When BeCN2 in I-4m2 (at 5 GPa) is calculated with PBE0-1/3, the calculated smallest direct gap is 6.886 eV.

In experiments on Sr3V2O8 (R-3m), the band gap is 3.45 eV (powder, 295 K, UV-visible diffuse reflectance). We ran LC-ωPBE on Sr3V2O8 in R-3m and found that its calculated smallest direct gap is 11.07 eV.

We ran evGW0@PBEsol on MgCdZnSe3 in No. 160 (using the MgCdZnS3 cell parameters) and found that its calculated smallest direct gap is 2.661 eV.

We ran mBJ on ZnHgTeSe in No. 8 and found that its calculated smallest direct gap is 0.824 eV.

We ran LAK on ZnBiAsSe in R3m and found that its calculated smallest direct gap is 0.690 eV.

When K2AsBr5 in No. 5 is calculated with HSEsol, the calculated smallest direct gap is 2.863 eV.

We ran HSE06 on ordered Mg0.4Cd0.6S in No. 166 (biaxially strained by -2% in the (10-10) plane) and found that its calculated smallest direct gap is 2.395 eV.

When CsCuC2 in No. 123 is calculated with r²SCAN+SOC, the calculated smallest direct gap is 1.768 eV.